CuP<sub>2</sub>TeO<sub>8</sub> (P2<sub>1</sub>/m, monoclinic) by r²SCAN+U -> energy of formation -1.86 eV per atom
Ca<sub>2</sub>Mg<sub>3</sub>Pd<sub>2</sub> (C2/m, monoclinic) by r2SCAN meta-GGA -> electrons per atom (filled shells, Pd 4d) 9.7, band centre from the Fermi level (filled shells, Pd 4d) -3.07 eV
Y6GaP2S3 (C2/m) by r2SCAN meta-GGA -> elastic constant (C44) 82.9 GPa, elastic constant (C55) 48.8 GPa, elastic constant (C66) 45.2 GPa, elastic constant (C15) 15.4 GPa, elastic constant (C25) -9.3 GPa, elastic constant (C35) -6.6 GPa
EuCu4As2 (R-3m) by r2SCAN meta-GGA -> mean Bader charge (Eu) 1.35 e, mean Bader charge (Cu) 0.11 e, mean Bader charge (As) -0.89 e
La<sub>8</sub>In<sub>3</sub>Sn (Pmmn, orthorhombic) by r2SCAN meta-GGA -> states at the Fermi level 0.74 per eV per atom
Ba<sub>4</sub>MgTa<sub>10</sub>O<sub>30</sub> (Imm2, orthorhombic) by r2SCAN meta-GGA -> volume 13.4 Å³ per atom
NaLa2OsO6 (P21/c) by r2SCAN meta-GGA -> Curie Weiss temperature -67 K [expt.: Curie-Weiss temperature = -74 K (from the magnetic susceptibility)]
In4SnGeS8 (R3m) by r²SCAN+rVV10 -> elastic constant (C11) 91.1 GPa, elastic constant (C12) 54.0 GPa, elastic constant (C13) 48.4 GPa, elastic constant (C33) 72.0 GPa, elastic constant (C44) 1.0 GPa, elastic constant (C14) 0.5 GPa
Sr<sub>2</sub>PtTiO<sub>6</sub> (I4/m, tetragonal) by r2SCAN meta-GGA -> hole mass (in the ab plane) 2.7 m_e, hole mass (along c) 1.3 m_e
Sr<sub>2</sub>AgGa<sub>4</sub>Sn<sub>3</sub> (P-4m2, tetragonal) by r2SCAN meta-GGA -> states at the Fermi level 0.36 per eV per atom
Ca2MgZn5 (Cmcm) by r2SCAN meta-GGA -> plasma frequency 4.41 eV, rms Fermi velocity 5.66 ×10⁵ m/s, resistivity times mean free path 15.5 ×10⁻¹⁶ Ω m², lowest plasma frequency 3.48 eV, highest plasma frequency 5.16 eV, resistivity times mean free path along best axis 12.1 ×10⁻¹⁶ Ω m²
Zr<sub>4</sub>SiC<sub>3</sub> (P6<sub>3</sub>/mmc, hexagonal) by HSE06 hybrid DFT -> calculated band gap 0.00 eV
SrPd2Bi2 (C2/m) by r²SCAN+rVV10 -> reflectance (450 nm) 40 %, reflectance (550 nm) 51 %, reflectance (633 nm) 51 %, reflectance (650 nm) 51 %
Cs<sub>2</sub>HgTl<sub>2</sub>Te<sub>2</sub> (C2/m, monoclinic) by r²SCAN+rVV10 -> distance to the next valence band 0.49 eV
TiTa<sub>3</sub>Ru<sub>4</sub> (Pmmm, orthorhombic) by r2SCAN meta-GGA -> mean interband ε2 from 800 to 2500 nm 35
Zr<sub>4</sub>N (Pm-3m, cubic) by r2SCAN meta-GGA -> mean Bader basin volume (Zr) 20.6 Å³, mean Bader basin volume (N) 12.6 Å³
MgBe<sub>2</sub>Br<sub>6</sub> (C2/c, monoclinic) by HSE06 hybrid DFT -> calculated least direct gap 5.83 eV, calculated band gap with spin-orbit coupling 5.69 eV
calcium sulfide (P6<sub>3</sub>/mmc, hexagonal) by r2SCAN meta-GGA -> energy above hull 96 meV/atom, cohesive energy 4.88 eV/atom, density 2.56 g/cm³ [expt.: CaS (oldhamite, Fm-3m): density = 2.602 g/cm³ (at STP); CaS (rock-salt, Fm-3m): cohesive energy = 4.85 eV per atom]
Na<sub>3</sub>Ce<sub>2</sub>ZrSe<sub>6</sub> (C2/m, monoclinic) by r²SCAN+rVV10 -> net moment 0.00 μB per atom
Cr<sub>2</sub>GeN (R-3m, rhombohedral) by r2SCAN meta-GGA -> plasma frequency 2.39 eV, rms Fermi velocity 2.35 ×10⁵ m/s, resistivity times mean free path 22.0 ×10⁻¹⁶ Ω m², lowest plasma frequency 1.70 eV, highest plasma frequency 2.67 eV, resistivity times mean free path along best axis 18.4 ×10⁻¹⁶ Ω m²
NiSn<sub>2</sub> (Fm-3m, cubic) by r2SCAN meta-GGA -> reflectance (450 nm) 55 %, reflectance (550 nm) 68 %, reflectance (633 nm) 70 %, reflectance (650 nm) 68 %
MgCdSn<sub>2</sub>As<sub>4</sub> (I-4, tetragonal) by r²SCAN+rVV10 -> field gradient Vzz (As) -18.3 ×10²¹ V/m², field gradient's asymmetry (As) 0.66, quadrupole coupling size (As) 138 MHz, highest NQR line (As) 73.7 MHz
CeCoP (I4<sub>1</sub>md, tetragonal) by r2SCAN meta-GGA -> calculated band gap 0.00 eV
Sc<sub>3</sub>N<sub>2</sub> (R-3m, rhombohedral) by HSE06 hybrid DFT -> calculated band gap 0.00 eV